Calculated properties

Formula & Space group & Functional & Remark & Highest zone-center phonon [cm-1] & experiment \\
\hline
Ho2CoIn8 & P4/mmm & r2SCAN meta-GGA & without LO-TO splitting & 196 & - \\
MgPd2Sn & Fm-3m & r2SCAN meta-GGA & without LO-TO splitting & 242 & - \\
AuPClF3 & Pnma & r²SCAN+rVV10 & without LO-TO splitting & 937 & - \\
ramsdellite-type titanium dioxide & - & r2SCAN meta-GGA & without LO-TO splitting & 864 & TiO2 (P42/mnm): highest zone-centre phonon 828 cm⁻¹ (300 K, polarised Raman) \\
Sr2CaMoO6 & P21/c & r2SCAN meta-GGA & without LO-TO splitting & 785 & - \\
Sc3VO6 & R-3 & PBEsol+U & without LO-TO splitting & 685 & - \\
YAuO3 & Pbcm & r2SCAN meta-GGA & has imaginary modes; without LO-TO splitting & 704 & - \\
SrVTeO6 & P-31c & r2SCAN meta-GGA & without LO-TO splitting & 724 & - \\
HgZnTe2 & Pna21 & r²SCAN+rVV10 & without LO-TO splitting & 183 & - \\
FeAl2SnO6 & P1 & r²SCAN+U & without LO-TO splitting & 703 & - \\
Ba2Cu2VF12 & P-1 & r²SCAN+U & without LO-TO splitting & 630 & - \\
TlMnF4·H2O & C2/c & r²SCAN+U & without LO-TO splitting & 3577 & - \\
BaFe2S3 & Pm & r2SCAN meta-GGA & without LO-TO splitting & 391 & - \\
CaCrF4 & I4/mcm & r²SCAN+U & without LO-TO splitting & 486 & - \\
In2Sn2Te5 & C2/m & r²SCAN+rVV10 & has imaginary modes; without LO-TO splitting & 195 & - \\
BiMg2VO6 & Pnma & r2SCAN meta-GGA & without LO-TO splitting & 977 & - \\
ScHf6N8 & Fm-3m & r2SCAN meta-GGA & without LO-TO splitting & 632 & - \\
Zn2VO4 & C2/m & r²SCAN+U & without LO-TO splitting & 727 & - \\
hafnium tetrachloride & P2/c & r²SCAN+rVV10 & without LO-TO splitting & 391 & - \\
Tl2VF4 & I4/mmm & r²SCAN+U & has imaginary modes; without LO-TO splitting & 470 & - \\
CuGeS3 & P21/m & r²SCAN+rVV10 & without LO-TO splitting & 450 & - \\
ordered Hf0.875Zr0.125O2 & P1 & r2SCAN meta-GGA & without LO-TO splitting & 739 & - \\
C6H4MoN6O8Zn2 & I-42m & r²SCAN+rVV10 & without LO-TO splitting & 3245 & - \\
tungsten trioxide & Im-3 & r2SCAN meta-GGA & has imaginary modes; without LO-TO splitting & 1025 & - \\